Simulation summary

r²SCAN predicts that BaAuZn2Ge (space group I4mm, no. 107) has an elastic modulus C33 of 89.47 GPa, an elastic modulus C44 of 39.33 GPa, a ν_VRH of 0.296, a speed of sound (longitudinal, polycrystalline) of 3.621 km s⁻¹, a transverse sound velocity vt of the polycrystalline aggregate of 1.948 km s⁻¹ and a Debye temperature (elastic) of 231.2 K.
MACE-MPA-0 (machine-learned potential) predicts that PbGeSi4N8 (space group I-4) (+1.5% shear strain between [100] and [001]) has an E(ε) − E(0) of 0.895 meV atom⁻¹ and a shear stress σs of 1.698 GPa.
GFN1-xTB (tight binding) gives lacunar spinel Nb4GaS8 (2 GPa) an atomic volume of 17.2 Å^3/atom. Experimentally, Nb4GaS8 (F-43m) at ambient pressure has a volume of 19.15 Å³/atom (50 K, diffraction).
LDA predicts that MgTaCo2 (space group Fm-3m, no. 225) has a N(E) within ~0.2 eV of EF of 0.955 states/eV per atom, a mean Fermi speed of 2.664 10⁵ m/s and a largest atomic spin magnetic moment of 0.001 μ_B.